DFT results

Task: estimate the HSE06 hybrid DFT result for Fr2NbSeCl5 (I4mm).
Answer: calculated E_g 2.67 eV

Q: What does HSE12 give for aluminum arsenate (#65)?
A: The calculated E_g is 4.09 eV.

Task: estimate the HSE06 hybrid DFT result for Ti2AuB2 (#65).
Answer: calculated E_g 0.00 eV

Q: What does HSE06 hybrid DFT give for SnSe2 (I4/mcm)?
A: The calculated E_g is 0.00 eV.
Measurements on SnSe2 (P-3m1) find a band gap of 1.03 eV (n-type).

Task: estimate the HSE06 hybrid DFT result for HfSn2GeO8 (#65).
Answer: calculated E_g 3.67 eV

Q: What does HSE06 hybrid DFT give for Nb3Ru (Immm)?
A: The calculated E_g is 0.00 eV.

Task: estimate the PBEsol+D3(BJ)+SOC result for BeCd3Te4 (I-42m).
Answer: calculated E_g 0.75 eV

Task: estimate the HISS result for BaGa3Al (#107).
Answer: calculated E_g 0.00 eV

Q: What does GW (G0W0@HSE06) give for CaTe (Pm-3m) (at 1.5 GPa)?
A: The calculated E_g is 0.84 eV.
Experiment gives CaTe (Fm-3m) at ambient pressure an optical gap of 4.1 eV.

Task: estimate the DSH result for yttrium scandate (#62).
Answer: calculated E_g 7.77 eV
When YScO3 (phase not stated) is measured, the band gap is 5.8 eV (film, co-sputtered on Ge).

Task: estimate the WC result for Ag3CuAl2 (#156).
Answer: calculated E_g 0.00 eV

Task: estimate the GW (G0W0@r2SCAN) result for Pb5SSe4 (#160) (same cell size and shape as Hg5SSe4).
Answer: calculated E_g 0.39 eV

Q: What does GGA-PBEsol give for Co6Zn3Si2Ge (#65) (+1% (001) biaxial strain)?
A: The calculated E_g is 0.00 eV.

Q: What does HSE06 hybrid DFT give for Pb2In2O5 (#123) (same cell size and shape as Ba2In2O5)?
A: The calculated E_g is 1.96 eV.

Task: estimate the DD-RSH-CAM result for Si2STeSe2 (#8).
Answer: calculated E_g 2.95 eV

Q: What does WC give for RhPb2 (Fm-3m)?
A: The calculated E_g is 0.00 eV.
In the lab, RhPb2 (C16, I4/mcm) shows a band gap of 0 eV (a metal, no gap).